DFT results

Cu2HgSiS2TeSe [P1] by HSE06 => unit-cell edge length a 5.714 Å, unit-cell edge length b 5.724 Å, cell length c 6.721 Å, crystal density 5.822 g/cc, avg. NN distance r_NN 2.311 Å, shortest Te–neighbor distance in the first coordination shell 2.510 Å
EuZnSbF [P4/nmm, no. 129] by PBEsol => unit-cell edge length a 4.235 Å, cell length c 9.038 Å, crystal density 7.335 g/cc, avg. NN distance r_NN 2.607 Å [experiment: a = 4.285, c = 9.424 Å (powder)]
Na2AlH5 [P4/mmm, no. 123] by HSE06 => unit-cell edge length a 5.352 Å, cell length c 3.394 Å, crystal density 1.332 g/cc, avg. NN distance r_NN 1.927 Å, shortest H–neighbor distance in the first coordination shell 1.697 Å, d_max from H to its first coordination shell 1.733 Å
Pt2Ni3Pb4 [P3m1, no. 156], -0.75% biaxial strain in the (0001) plane by r2SCAN => unit-cell edge length a 4.292 Å, cell length c 10.62 Å, crystal density 13.68 g/cc, avg. NN distance r_NN 2.638 Å, shortest Pb–neighbor distance in the first coordination shell 2.485 Å, d_max from Pb to its first coordination shell 2.914 Å
InSiTe3 [P-31m, no. 162] by HSE06+D3 => unit-cell edge length a 7.050 Å, cell length c 7.293 Å, crystal density 5.561 g/cc, avg. NN distance r_NN 2.561 Å, shortest Te–neighbor distance in the first coordination shell 2.501 Å, d_max from Te to its first coordination shell 2.501 Å
Ti4InN2S [P-6m2], +2.4% biaxial strain in the (11-20) plane by r2SCAN => unit-cell edge length a 3.178 Å, cell length c 12.78 Å, crystal density 5.550 g/cc, avg. NN distance r_NN 2.271 Å, shortest Ti–neighbor distance in the first coordination shell 2.081 Å, d_max from Ti to its first coordination shell 2.175 Å
LaAlTiO5 [C2/c, no. 15], +3% biaxial strain in the (001) plane by HSE06 => unit-cell edge length a 7.052 Å, unit-cell edge length b 9.209 Å, cell length c 7.092 Å, crystal density 4.682 g/cc, avg. NN distance r_NN 1.885 Å, shortest La–neighbor distance in the first coordination shell 2.333 Å
Pd5SnTe2 [I4/mmm, no. 139], +1% biaxial strain in the (001) plane by r2SCAN+D3(BJ) => unit-cell edge length a 4.052 Å, cell length c 19.30 Å, crystal density 9.496 g/cc, avg. NN distance r_NN 2.685 Å, shortest Sn–neighbor distance in the first coordination shell 2.810 Å, d_max from Sn to its first coordination shell 2.865 Å
Zr3PtS6Se2 [P3m1] by r2SCAN+rVV10 => unit-cell edge length a 3.674 Å, cell length c 23.52 Å, crystal density 4.947 g/cc, avg. NN distance r_NN 2.545 Å
Tl2TiFCl4 [P4/mmm] by HSE06 => unit-cell edge length a 7.584 Å, cell length c 3.966 Å, crystal density 4.495 g/cc, avg. NN distance r_NN 2.546 Å
corundum-type In2O3, -4.5% uniaxial strain along [1-100] by HSE06 => unit-cell edge length a 5.340 Å, cell length c 14.82 Å, crystal density 7.336 g/cc, avg. NN distance r_NN 2.105 Å, shortest In–neighbor distance in the first coordination shell 2.105 Å, d_max from In to its first coordination shell 2.274 Å [experiment: unstrained In2O3 (α, corundum, R-3c): a = 5.487, c = 14.51 Å, density 7.3115 g/cm³]
HfNb2P [Cmcm, no. 63], +4.5% biaxial strain in the (001) plane by r2SCAN => unit-cell edge length a 3.662 Å, unit-cell edge length b 10.34 Å, cell length c 7.758 Å, crystal density 8.940 g/cc, avg. NN distance r_NN 2.643 Å, shortest Nb–neighbor distance in the first coordination shell 2.570 Å
ordered Rh5Sn0.5Ge2.5 [Pm, no. 6], -1.5% biaxial strain in the (001) plane by r2SCAN => unit-cell edge length a 5.453 Å, unit-cell edge length b 3.934 Å, cell length c 10.65 Å, crystal density 10.99 g/cc, avg. NN distance r_NN 2.461 Å, shortest Sn–neighbor distance in the first coordination shell 2.602 Å
beta-O [R-3m] by r2SCAN+D3(BJ) => unit-cell edge length a 3.319 Å, crystal density 1.531 g/cc [experiment: a = 3.307, c = 11.256 Å (β, rhombohedral, 28 K, hexagonal axes), density 1.495 g/cm³ (β, crystallographic)]
CH3Br [P21/c, no. 14] by rVV10 (remark: doubtful) => unit-cell edge length a 4.096 Å
Ti3Te4 [C2/m, no. 12], at 4.5 GPa by r2SCAN => unit-cell edge length a 14.07 Å, unit-cell edge length b 3.749 Å, cell length c 6.937 Å, crystal density 6.795 g/cc, avg. NN distance r_NN 2.723 Å